Calculated properties

[rVV10] MgSiTe₃ (space group #160), nanosheet, 3 layers thick (remark: doubtful): workfunction = 5.72 eV
[DFT (PBEsol)] rock salt TiC (space group #225), (1 1 0) slab, 9.1 Å slab: nearest-neighbor distance averaged over all atoms = 2.078 Å, film thickness t from the outermost nuclear positions = 7.558 Å, minimum interatomic distance = 2.018 Å
[DFT (PBEsol)] Co₃NiSi₈ (space group #65), Coᵢ⁰, supercell size: 24 atoms: electronic density of states near the Fermi level (within about 0.4 eV) = 0.278 states/eV per atom
[r2SCAN meta-GGA] Au₃Ag (space group #12), V(Ag)⁰, supercell size: 36 atoms: electronic density of states near the Fermi level (within about 0.4 eV) = 0.276 states/eV per atom
[WC] HfZrTiN3 (space group C2), S substituting for N (site 3 of 3), 1 in 15 (remark: doubtful: it includes the strain energy of another functional's geometry): substitutional energy = 2.46 eV
[DFT (PBE)] HfZr₂TiO₈ (space group #82): calculated Eg = 3.42 eV
[r2SCAN meta-GGA] Sn2Si3Ge11 (space group Pm): energy of mixing ΔE_mix (reference states: Sn₅Ge₁₁ and Si₅Ge₁₁, both in space group Pm) = 21.80 meV/atom
[rSCAN] vacancy-ordered double perovskite Rb₂SnBr₆ (space group #225): calculated minimum vertical band gap = 1.615 eV
[RPBE] SrAl₄, film with its surfaces parallel to the (100) planes, around 9 angstroms thick, outermost strontium swapped out for barium: calculated Eg = 0.00 eV
[DFT (PBEsol)] In₂BSb₃ (space group #44), (1 0 0) slab, 8.4 Å slab: E_vac − E_CBM = 4.33 eV
[revPBE] GaVC₂ (space group #186), (112̄0) slab, 4.9 Å slab: workfunction = 3.77 eV
[SCAN] rock salt YN, (1 1 0) slab, 6.9 Å slab: E_vac − E_CBM = 1.74 eV
[r2SCAN meta-GGA] Al₄Zr₂C₅ (space group #166), Al(Zr)⁰, supercell size: 44 atoms: electronic density of states near the Fermi level (within about 0.4 eV) = 0.137 states/eV per atom
[DFT (PBE)] orthorhombic WTe₂, nanosheet, 2 layers thick (remark: doubtful: the result may have an error that comes from the set-up or the analysis): workfunction = 4.30 eV [lab value: WTe2 (Pmn21): work function = 4.9 eV ((001) face, laser ARPES)]
[DFT-LDA] α-NiS: volume per atom = 12.5 Å^3/atom [lab value: volume = 13.71 Å³/atom (300 K, diffraction)]
[r2SCAN meta-GGA] FeB-type MnB, (0 0 1) slab, 4.1 Å slab (remark: doubtful: it includes the strain energy of another functional's geometry): specific surface energy = 3.27 J/m2
[DFT (PBE)] YCo₂Ni₂B (space group #21) (remark: doubtful): electronic density of states near the Fermi level (within about 0.4 eV) = 0.961 states/eV per atom, near-EF spin polarization = -32.09 %, largest on-site spin moment = 0.484 Bohr magnetons
[DFT (PBEsol)] RbMnSb (space group #129), (1 0 0) slab, 11.5 Å slab (remark: not the ground state): specific surface energy = 0.41 J/m2
[DFT (PBE)] RuRhAl₂ (space group #123), (1 1 0) slab, 8.5 Å slab: electronic density of states near the Fermi level (within about 0.2 eV) = 0.688 states/eV per atom
[DFT (PBE)] Pt₃Se₂Te₄ (space group #8), (0 1 0) slab, 7.9 Å slab: nearest-neighbor distance averaged over all atoms = 2.559 Å, film thickness t from the outermost nuclear positions = 6.282 Å, minimum interatomic distance = 2.404 Å
[DFT (PBE)] Sc₂Sb₂Se₂STe₃, nanosheet (remark: doubtful): E_vac − E_CBM = 4.61 eV
[EAM (force field)] Ta2Mo (space group Fmmm): volume per atom = 17.1 Å^3/atom
[PET-OMAD-S (machine-learned potential)] Ag₂BrCl (space group #123): volume per atom = 21.6 Å^3/atom
[DFT (PBE)] MoMn (space group #65): volume per atom = 13.8 Å^3/atom